Simulation summary

Calculations on a gold dopant on a magnesium site (site 1 of 3) in ordered Mg₀.₇₅Zn₀.₂₅O (space group Cm, monoclinic) (on 1 of 12 sublattice sites) with DD-PBE0 yield a calculated gap between filled and empty levels of 2.485 eV, a net spin moment of the cell of 1 μB and a largest spin moment on one atom of 0.450 μB. With r2SCAN+D3(BJ)-ATM+SOC, we obtain for the (001) surface of Au3Ag2Zn2 (space group C2/m) (6.3 Å film) (remark: doubtful: it includes the strain energy of another functional's geometry) a surface energy of 1.46 J/m2. With r2SCAN-L, we obtain for a neutral Zr vacancy in HfZrFe4 (space group F-43m) (24-atom cell) a density of states within about 0.4 eV of the Fermi level of 0.767 states/eV per atom, a spin polarisation near the Fermi level of -11.23 %, a net spin moment of the cell of 26.36 μB and a largest spin moment on one atom of 2.235 μB. With vdW-DF2, we obtain for Te₂Se (space group R3m, rhombohedral) a calculated widest gap near the Fermi level of 0.514 eV and a calculated gap between filled and empty levels of 0.514 eV. Calculations on a neutral Au-on-Pd antisite (4-fold site) in La2Pd3AuAs4 (space group P-4m2) (30-atom cell, from the pure elements) with GGA-PBEsol yield a formation energy of 0.79 eV. Calculations on a nanosheet of Ni₃RhSe₈ (space group P-3m1, trigonal) (number of layers: 1) with rVV10 yield a density of states within about 0.2 eV of the Fermi level of 0.433 states/eV per atom. With HSE, we obtain for Ta2CrSe6 (space group C2/m) a calculated band gap of 0.00 eV. Calculations on Pt₂ThSi₂ (space group Fmmm, orthorhombic) with HSE yield a calculated band gap of 0.00 eV. Calculations on an aluminum dopant on a gallium site in GaNi₅Ir₂ (space group Fmmm, orthorhombic) (on 1 of 4 sublattice sites) with GGA-PBEsol yield a substitution energy of -0.59 eV. With HSE, we obtain for the (11-20) facet of MnYCsBr₆ (space group P312, trigonal) (d_slab = 14.0 Å) a mean distance to the nearest neighbour of 2.768 Å, a distance between the film's outermost nuclei of 14.21 Å and a shortest distance between two atoms of 2.433 Å. With N12, we obtain for Sn₃NiIr₇Ge (space group Cm, monoclinic) (remark: doubtful: it includes the strain energy of another functional's geometry) an energy of mixing from Ir7NiGe4 and Ir7NiSn4 in the C2/m structure of 19.19 meV/atom. Calculations on neutral cadmium on the zinc site in CdZn₂Te₃ (space group Cmc2₁, orthorhombic) (36-site supercell, all Δμ = 0 relative to the elemental phases) with PET-OMat-S (machine-learned potential) yield a formation energy of 0.11 eV. Calculations on a (001) film of La3RhSe2 (about 9 Å thick (on the ordered crystal's own axes), with S for the outermost Se) with GGA-PBEsol yield a mean distance to the nearest neighbour of 2.775 Å, a height between the outermost atoms of 5.841 Å and a distance from a replaced site to the nearest atom of the rest of the film of 2.920 Å. With LDA, we obtain for Au₂Sr₄BaO₈ (space group I4/mmm, tetragonal) (remark: doubtful: it includes the strain energy of another functional's geometry) a formation energy of -2.36 eV/atom. With HSE06+D3(BJ), we obtain for a bromine dopant on a sulfur site (site 2 of 6) in Sn₄NbS₆Se₄ (space group P3m1, trigonal) (on 1 of 24 sublattice sites) a density of states within about 0.4 eV of the Fermi level of 0.185 states/eV per atom. With GGA-PBEsol, we obtain for the (10-10) facet of Pd₇Pt₂ (space group P-62m, hexagonal) (d_slab = 13.1 Å) a work function of 5.53 eV. Calculations on LiCaMgSiN3 (space group C2/m) with HSE yield a calculated widest gap near the Fermi level of 4.206 eV and a calculated gap between filled and empty levels of 4.206 eV. In the lab, LiCaMgSiN3 (C2/m) shows a band gap of 4.6 eV (powder, doped, UV/vis reflectance edge). Calculations on a thin film exposing the (010) face of AlIn₂NiIr₂Ti₃ (with a thickness of about 13 Å, orientation given in the ordered crystal's own axes) with LDA (remark: doubtful: the average over energy may be far from the value at the Fermi level itself, and can even change the other way) yield a density of states within about 0.2 eV of the Fermi level of 0.781 states/eV per atom. With LDA, we obtain for neutral palladium on the tin site in Sn₂AuPd₈ (space group Immm, orthorhombic) (supercell size: 33 atoms) a density of states within about 0.4 eV of the Fermi level of 0.664 states/eV per atom. With r²SCAN, we obtain for a chromium dopant on a manganese site in tetragonal perovskite MnKF₃ (space group I4/mcm, tetragonal) (on 1 of 8 sublattice sites) a lattice constant a of 5.831 Å, a lattice constant c of 8.500 Å, a mean distance from the doped site to its 6 nearest neighbours of 2.089 Å and a change in volume per atom of -0.186 %. With r²SCAN, we obtain for a neutral Ga-on-Al antisite (4-fold site) in Sr2Au4GaAl3 (space group P-4m2) (30-atom cell, from the pure elements) a formation energy of 0.08 eV. With GGA-PBEsol, we obtain for the (10-10) facet of Ti₆N₂O (space group P-31m, trigonal) (d_slab = 13.4 Å) a calculated band gap of 0.00 eV. Calculations on NdCrO4 (space group I41/amd) with MACE-MPA-0 (machine-learned potential) yield a volume of 14.9 Å³/atom. In experiments on it, the volume is 14.26 Å³/atom (diffraction). Calculations on a thin film exposing the (110) face of Pd₂NbZr₃ (~10 Å thick ({110} of the parent cubic lattice), outermost Pd replaced by Cu) with GGA-PBEsol yield a mean distance to the nearest neighbour of 2.714 Å, a height between the outermost atoms of 7.222 Å and a distance from a replaced site to the nearest atom of the rest of the film of 2.704 Å. With GGA-PBEsol, we obtain for La2Pd3AgGe4 (space group C222) a density of states within about 0.4 eV of the Fermi level of 0.487 states/eV per atom. Calculations on the (1 0 0) facet of CoSc₂Si₂ (space group P4/mbm, tetragonal) (d_slab = 9.1 Å) with r²SCAN yield a work function of 3.47 eV. Calculations on a bismuth dopant on a titanium site (6-fold site) in AlTi₃N₂ MAX phase (on 1 of 24 sublattice sites) with GGA-PBEsol yield a substitution energy of 10.00 eV. Calculations on a carbon dopant on a nitrogen site in Ti₄SiN₂ (space group Cmcm, orthorhombic) (on 1 of 12 sublattice sites) with HSE yield a density of states within about 0.4 eV of the Fermi level of 0.364 states/eV per atom. With TM, we obtain for ordered Cs₂AuAs₀.₅Sb₀.₅ (space group Amm2, orthorhombic) a calculated widest gap near the Fermi level of 1.010 eV and a calculated gap between filled and empty levels of 1.010 eV. Calculations on a neutral missing niobium atom in PdNb₃ (space group Pm-3n, cubic) (32-atom host supercell, Nb-rich regime) with HSE (remark: doubtful: it includes the strain energy of another functional's geometry) yield a formation energy of 2.67 eV. With r²SCAN, we obtain for Sn₂Si₅C (space group Pm, monoclinic) a density of states within about 0.4 eV of the Fermi level of 0.197 states/eV per atom. Calculations on AsPN₂F₄ (space group Cm, monoclinic) with rVV10 (remark: doubtful) yield a hole mass (harmonic mean over directions) of 3.089 m_e.